DFT results

According to PET-OMat-S (machine-learned potential), Ni3 Ru1 Sn4 in R3, no. 146 has a bulk elastic modulus of 119 GPa.

At the PBE level, a freestanding sheet of Ga1 In2 Te3 shows an ionization energy of 5.37 eV.

According to PBEsol, CaCrCl5 in C2/c has an average of the 6 shortest interatomic distances from the Cr site of 2.324 angstrom.

At the PBE+D3(BJ) level, Bi1 Sb1 Se1 Te2 in Cm, no. 8 (-1% biaxial strain parallel to (001)) shows a volume per atom of 30.5 Å3/atom.

According to PET-MAD-S 1.6 (machine-learned potential), In1 N2 Sc1 in C2/m, no. 12 (+1.2% uniaxial deformation along [001]) has a volume per atom of 12.0 Å3/atom.

According to GW (G0W0 from PBE), hexagonal BN has a calculated energy band gap of 4.88 eV. Experiment gives BN (P63/mmc) a band gap of 6.4 eV (hexagonal, approximate).

At the PBEsol level, Cr1 Mo1 N2 in Pmm2, no. 25 shows a largest N–ligand distance in the first coordination shell of 2.117 angstrom.

According to PBEsol, Ge5 Si3 Sn2 in I-4m2, no. 119 (-1.6% uniaxial deformation along [110]) has a ΔE vs. the undeformed cell of 1.677 meV/atom and a uniaxial normal stress (compression negative) of -1.313 GPa.

At the LDA level, Br2 Mn1 O2 Ti1 in Pmm2, no. 25 (+2% [100] uniaxial strain, lateral dimensions fixed) shows a max. atomic spin moment m$_s$ of 4.575 Bohr magnetons, a ΔE vs. the undeformed cell of 3.268 meV/atom and a uniaxial normal stress (compression negative) of 2.941 GPa.

At the PBEsol level, zinc-blende CdS in F-43m shows a volume per atom of 24.6 Å3/atom. In experiments on it, the volume is 24.81 Å³/atom (diffraction).

At the MACE-MPA-0 (machine-learned potential) level, Ni1 Rb2 Te2 in Immm, no. 71 (+2% [010] uniaxial strain, lateral dimensions fixed) shows a ΔE vs. the undeformed cell of 1.388 meV/atom and a uniaxial normal stress (compression negative) of 0.633 GPa.

According to r2SCAN+D3(BJ), wurtzite ZnSe in P6$_3$mc, no. 186 has a volume per atom of 22.2 Å3/atom. When it is measured, the volume is 22.39 Å³/atom (diffraction).

According to r2SCAN, Ge2 O8 Si1 Sn1 in Pmmm, no. 47 has a volume per atom of 9.7 Å3/atom.

At the PBEsol level, Al1 Cd1 Cu1 O3 in P3m1, no. 156 (under 8 GPa) shows a volume per atom of 10.0 Å3/atom.

At the LDA level, Pb1 Si7 in Pm, no. 6 (remark: doubtful: it includes the strain energy of another functional's geometry) shows a formation energy per atom of 0.17 eV atom⁻¹.

At the LDA level, Ni1 Pt2 Ru1 in P4/mmm, no. 123 shows a density of electronic states g(E) within roughly 0.2 eV on either side of the Fermi level of 1.532 states/eV per atom and a mean carrier speed at the Fermi energy of 2.979 10⁵ m/s.

At the PET-MAD-S 1.6 (machine-learned potential) level, Sc2TiSiO7 in Cm (-2.4% biaxial strain in the (001) plane) shows a volume per atom of 12.0 Å3/atom.

According to AM05, Mg2 Mn1 O4 Zn1 in P4mm, no. 99 (remark: not the ground state) has a magnetization M of 0.60 μB per atom.

At the PBE level, L12 ScGa$_3$ shows a bulk elastic modulus of 73 GPa.

According to SevenNet-l3i5 (machine-learned potential), N2 Nb1 V1 in Pmm2, no. 25 (-0.8% biaxial strain parallel to (001)) has a ΔE vs. the undeformed cell of 2.204 meV/atom and an average in-plane stress (tensile positive) of -4.550 GPa.

At the PET-OMat-S (machine-learned potential) level, BaSrZr2O6 in Amm2 (-1.5% biaxial strain in the (010) plane) shows a ΔE vs. the undeformed cell of 5.982 meV/atom and an average in-plane stress (tensile positive) of -4.572 GPa.

According to r2SCAN, Cu1 Ga1 O4 Si1 in I2$_1$2$_1$2$_1$, no. 24 (under 3 GPa) has a volume per atom of 11.1 Å3/atom.

At the LDA level, O2 Rh1 in Fm-3m, no. 225 shows a density of electronic states g(E) within roughly 0.2 eV on either side of the Fermi level of 0.472 states/eV per atom and a mean carrier speed at the Fermi energy of 4.486 10⁵ m/s.

According to PBEsol, Ti8Mo4CN3 in P-3m1 has a min. optical phonon freq. at Γ (imag. as negative) of -76.85 cm⁻¹.